crystal  space group  case  functional  remark  result  expt.
Ti$_{2}$Co  I4/mmm  at 4 GPa  PBEsol  -  volume 13 Å³/atom  Ti2Co (Fd-3m) at ambient pressure: volume = 12.70 Å³/atom (diffraction)
Mg$_{4}$MnSe$_{2}$Te$_{3}$  Imm2  -  TASK  not the ground state  net moment 0.5 μB/atom  -
Fr$_{2}$RbH$_{3}$  I4/mmm  -3% biaxial strain in the (100) plane  HSE06  -  calculated smallest direct gap 3.007 eV  -
Ga3AlN3P  P3m1  -  HSE06  -  elastic Debye temperature 570.4 K  -
IrRh  R$\bar{3}$m  -  HSE06  -  volume 14 Å³/atom  -
Nb$_{6}$Mo$_{4}$CoRu  I4/mmm  -  PBEsol  -  energy of formation -0.1 eV/atom  -
MoSnO2  C2/m  -  r²SCAN+rVV10  -  density of states within about 0.4 eV of the Fermi level 0.243 states/eV per atom; largest spin moment on one atom 1.730 μB  -
L10 NiFe  P4/mmm  +1.5% biaxial strain in the (110) plane  vdW-DF2  without LO-TO splitting  top optical phonon 247 cm-1  -
SrAuCuGe$_{2}$  I$\bar{4}$m2  +2.25% biaxial strain in the (001) plane  HSE06  -  volume 21 Å³/atom  -
Fr2SnCl4  I4/mmm  -  HSE06  -  volume 40 Å³/atom  -
B3N2As  C222  on the lattice of B3N2P  HSEsol  -  calculated smallest direct gap 1.446 eV  -
RbTlIn2Se2  P-1  -  SOGGA  doubtful: the cell and its end members may not have kept one structure  energy of mixing from RbInSe and TlInSe in the Cmcm structure -17.85 meV/atom  -
ScAlO$_{3}$ (scandium aluminate)  R3c  -  PBEsol  without LO-TO splitting  top optical phonon 697 cm-1  -
FrBiBr$_{6}$  R$\bar{3}$  +1.5% biaxial strain in the (11-20) plane  HSE06  -  calculated band gap 1.2 eV  -
L12 Mn$_{3}$Ge  Pm$\bar{3}$m  +1% biaxial strain in the (001) plane  mBEEF  doubtful: the cells may be in different spin or electronic states, so their differences needn't come from the stated change  density of states within about 0.2 eV of the Fermi level 0.714 states/eV per atom; mean Fermi velocity 1.739 10⁵ m/s; spin polarisation near the Fermi level -76.09 %; largest spin moment on one atom 2.695 μB; energy relative to the unstrained cell -1.738 meV/atom; mean in-plane stress, positive in tension -0.693 GPa  unstrained Mn3Ge (Pm-3m): ordered moment = 0.87 μB (powder, for Mn, saturation magnetisation per Mn)
ZrTe$_{2}$ (zirconium ditelluride)  R$\bar{3}$m  -1% biaxial strain in the (0001) plane  r²SCAN+D3(BJ)  -  strain normal to the (0001) plane 0.457 %  -
Cu$_{2}$TiBr$_{6}$  R$\bar{3}$  -  PBEsol  doubtful  mean electron mass 1.93 m_e  -
Al$_{2}$RuGa$_{3}$  R$\bar{3}$m  on the lattice of Mg2RuGa3  mBEEF  -  density of states within about 0.2 eV of the Fermi level 0.520 states/eV per atom  -
YCuSe2  R-3m  -  DSH  -  calculated band gap 3.3 eV  -
ScZrCo2  Cmmm  -  PBEsol  -  volume 15 Å³/atom  -
In4Sb3Bi  P-43m  +4.5% biaxial strain in the (001) plane  r²SCAN  -  energy relative to the unstrained cell 23.04 meV/atom; mean in-plane stress, positive in tension 2.220 GPa  -
LiMgTeI  P3m1  -  PET-OMAD-S (machine-learned potential)  -  energy of formation -1.0 eV/atom  -
BaCaMgAu$_{2}$  I$\bar{4}$m2  -  PBEsol  without LO-TO splitting  top optical phonon 246 cm-1  -
Ta3Au  P4/mmm  -  WC  -  calculated band gap 0.0 eV  Ta3Au (A15, Pm-3n): band gap = 0 eV (a metal, no gap)
SnSi3  P-4m2  at 0.5 GPa  HSE06  -  calculated smallest direct gap 1.056 eV  -
ordered Ba$_{0.5}$Sr$_{0.5}$PbBr$_{4}$  P$\bar{1}$  -  r²SCAN+rVV10  -  energy of formation -1.9 eV/atom  -
Sn3HgSeTe3  Amm2  -  SCAN  -  calculated band gap 0.0 eV  -
SiO$_{2}$ (silicon dioxide)  Ibam  -3.6% uniaxial strain along [100]  PBEsol  -  volume 13 Å³/atom  unstrained SiO2 (P3121): volume = 12.58 Å³/atom (diffraction)
ordered PtS$_{0.75}$Se$_{0.75}$Te$_{0.5}$  P3m1  -  r²SCAN  doubtful: it includes the strain energy of another functional's geometry  energy of formation -0.4 eV/atom  -
CuAuIn4  P4/mmm  -  r²SCAN  -  energy of formation -0.2 eV/atom  -
GaN (gallium(III) nitride)  -  +1.2% uniaxial strain along [1-100]  HSE06  -  calculated band gap 3.1 eV  unstrained GaN (P63mc): band gap = 3.39 eV (bulk)
anticotunnite lithia  -  -  HSE06  -  longest distance from O to its first shell of neighbours 2.063 Å  -